Computed values

Crystal	Space group	Case	experimental value	Theory	Cell volume per atom [Å3/atom]
SnSi₆C	P-42m, #111	-	-	DFT (PBEsol)	18.5
TiMoGe	P4/nmm, #129	-	-	DFT (PBEsol)	15.1
KCdF₂Br	P4/mmm, #123	-	-	vdW-DF-cx	21.9
CsAgMgTe₂	I-4m2, #119	ε_[100] = +1.5%, uniaxial	-	r2SCAN meta-GGA	34.2
CdZnS2	R3m	-	-	AM05	21.9
TaRhPt	Imm2, #44	-	-	AM05	15.1
SrCaBr2	R-3m	-	-	PET-OMat-S (machine-learned potential)	42.8
ZrVRu₂	P4/mmm, #123	-	-	DFT-LDA	14.7
InAlO2	Pna21	-	-	SevenNet-0 (machine-learned potential)	16.7
NaO	P6₃/mmc, #194	-	NaO (P-62m): volume 12.40 Å³/atom (diffraction)	SevenNet-l3i5 (machine-learned potential)	12.9
Ca₂AuCu	P4/mmm, #123	-	-	HSE06 hybrid DFT	24.0
Ti3Zn2Ga	P4/mmm	-	-	r2SCAN+SOC	15.3
CsPbTlCl6	P312	-	-	DFT (PBEsol)	37.0
Zr₃Cu₂	I4/mmm, #139	-	-	HSE06 hybrid DFT	18.7
CsRb5Au2Br4	C2/m	-	-	r2SCAN meta-GGA	42.9
HfPtGa	P-6m2, #187	-	-	DFT-LDA	16.0
Ta₃NbW₂C₃	P3m1, #156	-	-	TM	13.3
Au₃Cu₂	C2/m, #12	-	-	r2SCAN+SOC	15.1
Rb₂MoOBr₅	I4mm, #107	-	-	HSE06 hybrid DFT	33.5
pyrochlore Sc₂Si₂O₇	-	under 4 GPa	Sc2Si2O7 (C2/m) at ambient pressure: volume 11.47 Å³/atom (diffraction)	r2SCAN meta-GGA	9.0
Ba₃Mg₂As₄	C2/m, #12	under 3 GPa	-	SOGGA	26.7
InN	F-43m	-	InN (P63mc): volume 15.39 Å³/atom (diffraction)	PET-MAD-S 1.6+D3(BJ) (machine-learned potential)	15.4
ordered Na₀.₂₅Li₀.₅K₀.₂₅I	I-42m, #121	-	-	r2SCAN+SOC	41.8
Ba₂AgP	R-3m, #166	-	-	DFT-LDA	34.8
H₄SnP₂F₂	C2/m, #12	-2% (001) biaxial strain	-	r2SCAN+D3(BJ)	14.0
MgCdSeS	Pc	-	-	PET-OMat-S+D3(BJ) (machine-learned potential)	24.4
Ca2MgAsSb	Cmc21	-	-	r2SCAN meta-GGA	28.0
Li2H4O2BrI	Pmm2	+1% uniaxial strain along [001]	-	r2SCAN meta-GGA	14.3
ordered In₀.₇₅Ga₀.₂₅As₀.₂₅P₀.₂₅Sb₀.₅	Cm, #8	-1% (001) biaxial strain	-	r2SCAN meta-GGA	29.1
TiMo2Pt	F-43m	-	-	DFT (PBEsol)	15.2
LiInS₂	P-3m1, #164	-	LiInS2 (Pna21): volume 22.43 Å³/atom (diffraction)	WC	18.9
Li₂BaSnO₄	I-42m, #121	-	-	HSE06 hybrid DFT	14.0